| compound | symmetry | theory | remark | volume [Å³ per atom] | experiment |
|---|---|---|---|---|---|
| LaSbS2Br2 | P21/c | BLYP | it relaxed far from the starting structure | 40 | volume = 28.48 Å³/atom (diffraction) |
| Heusler Co$_{2}$MnSi | - | rVV10 | - | 11 | volume = 11.09 Å³/atom (diffraction) |